First-principles data

## zinc-blende BP (F4̄3m)
MACE-MPA-0 (a learned potential that was trained on PBE), at its own relaxed structure and not DFT's results
E_f: -0.4 eV/atom
experiment: formation enthalpy = -115.5 kJ/mol (298 K, fluorine combustion calorimetry)